Task: estimate the r2SCAN meta-GGA result for TiNb₄In (Cm, monoclinic).
Answer: V/N 18.4 Å3/atom

Q: What does r2SCAN meta-GGA give for a neutral vacant Ni site in NiSi₃P₄ (I-42m, tetragonal)?
A: The change in total cell magnetization due to one vacancy is 0.00 Bohr magnetons.

Experiment gives Mn2FeReO6 (P21/c) an ordered moment of 4.86 μB (for Fe, 1.5 K, neutron powder diffraction) and a saturation moment per atom of 0.5 μB (magnetisation).
Task: estimate the r2SCAN+U result for Mn₂FeReO₆ (P2₁/c, monoclinic).
Answer: maximum local magnetic moment 4.14 Bohr magnetons, magnetization 0.00 T and ferromagnetic stabilization energy relative to the lowest competing magnetic order -43 meV per magnetic atom

Q: What does r2SCAN+U with 3.5 eV on V give for TiVO₄ (101) (C222₁, orthorhombic) (on: cation, u: V 3.5)?
A: The adsorption energy for NH₃ bound to a cationic metal or metalloid centre is -1.05 eV.

Task: estimate the r2SCAN+U result for Y2MnSe4 (Fd-3m).
Answer: volumetric mass density 4.65 g/cm^3 and E_compound − E_competing phases 7 meV/atom

Q: What does r2SCAN meta-GGA give for loellingite FeAs₂ (010) (treated as non-magnetic)?
A: The valence band maximum below the vacuum level is 5.15 eV.

Q: What does HSE06 hybrid DFT give for RbBiCl₄ (Cmc2₁, orthorhombic)?
A: The calculated minimum direct energy gap is 2.73 eV.

Q: What does HSE06 hybrid DFT give for InSbSi₂Te₆ (R3, rhombohedral)?
A: The calculated minimum direct energy gap is 1.46 eV and the calculated electronic band gap E_g with SOC included is 0.90 eV.

Q: What does r2SCAN meta-GGA give for MoCr₇ (10-11) (R-3m, rhombohedral)?
A: The WF is 3.67 eV.

Task: estimate the r2SCAN+rVV10 result for Cd11Zn4ZrTe16 (I-42m).
Answer: volumetric mass density 5.70 g/cm^3, E_compound − E_competing phases 72 meV/atom and cohesive energy E_c 2.59 eV atom⁻¹

Task: estimate the HSE06+D3 result for BeAl₂SiN₄ (I-42m, tetragonal).
Answer: V/N 9.1 Å3/atom

Task: estimate the r2SCAN+rVV10 result for TlBi3O4Cl2 (P4/mmm).
Answer: volumetric mass density 8.31 g/cm^3, E_compound − E_competing phases 1 meV/atom and cohesive energy E_c 3.78 eV atom⁻¹

Task: estimate the r2SCAN meta-GGA result for Fe₃Ni (112) (Cmmm, orthorhombic).
Answer: γ_surf 2.40 J/m^2

Q: What does r2SCAN meta-GGA give for the (101) surface of HfVAs (Pnma)?
A: The γ_surf is 1.99 J/m^2.

Task: estimate the r2SCAN meta-GGA result for Sc₄O (010) (Cmce, orthorhombic).
Answer: WF 3.49 eV

When SrSnO3 (Pnma) is measured, the volume is 13.07 Å³/atom (diffraction).
Q: What does HSE06 hybrid DFT give for tetragonal SrSnO3 (I4/mcm)?
A: The V/N is 13.2 Å3/atom.

Task: estimate the r2SCAN, averaged at 300 K, over all directions result for RbAu(SeO₄)₂ (C2/m, monoclinic).
Answer: avg. m_h* 5.43 m₀

Q: What does r2SCAN meta-GGA give for the (211) surface of VMo2O6 (P42/mnm)?
A: The WF is 4.98 eV.

Q: What does r2SCAN+rVV10 give for CdAlAsS (R3m, rhombohedral)?
A: The V/N is 23.6 Å3/atom.

Q: What does r2SCAN meta-GGA give for Co₂₄Pt₅ (110) (I-43m, cubic)?
A: The WF is 4.70 eV.

Task: estimate the r2SCAN meta-GGA result for CdSb-type ZnAs.
Answer: lowest energy change on exchanging the positions of two dissimilar atoms 2.20 eV

Task: estimate the r2SCAN meta-GGA result for Lu₃Ni₈Al (10-10) (P6₃/mmc, hexagonal) (treated as non-magnetic).
Answer: γ_surf 1.84 J/m^2

Task: estimate the r2SCAN meta-GGA result for SrZr27Ti26C54 (P-1).
Answer: volumetric mass density 5.81 g/cm^3, E_compound − E_competing phases 117 meV/atom, cohesive energy E_c 7.23 eV atom⁻¹ and density of states at the Fermi energy 0.14 per eV per atom

Task: estimate the HSE06 hybrid DFT result for Ca₂B₂O₅ (P2₁2₁2₁, orthorhombic).
Answer: calculated minimum direct energy gap 6.67 eV

Q: What does r2SCAN+rVV10 give for orthorhombic Cs₃Sb₂Cl₉?
A: The formation energy from the elements is -1.72 eV atom⁻¹.

Q: What does r2SCAN meta-GGA give for Lu₂Ni₂GaGe₃ (Immm, orthorhombic)?
A: The magnetic moment is 0.00 μ_B/atom.

Task: estimate the r2SCAN meta-GGA result for TiReB (Cmcm, orthorhombic).
Answer: bulk modulus K 288 GPa

Task: estimate the r2SCAN+rVV10 result for Cs₂Ag₂SnTe₄ (C222, orthorhombic).
Answer: V/N 37.4 Å3/atom

Task: estimate the r2SCAN meta-GGA result for YHf₂N₃ (P6₃/mmc, hexagonal).
Answer: bulk modulus K 230 GPa

Q: What does r2SCAN+U ΔSCF, scaled to measurement give for CaSi₂O₅ (P-1, triclinic)?
A: The estimated E_abs (Ce³⁺, lowest 4f→5d) is 3.90 eV.

Q: What does the study of doping limits (r2SCAN, against HSE06's band edges) give for TiO₂-II?
A: The E_F − E_V at the p-type doping limit is 1.58 eV, the n-type doping limit below the CBM is -0.19 eV and the lower of the n-type and p-type doping limits is -0.19 eV.

Q: What does r2SCAN meta-GGA give for V15WC8 (Cm)?
A: The calculated bandgap energy is 0.00 eV.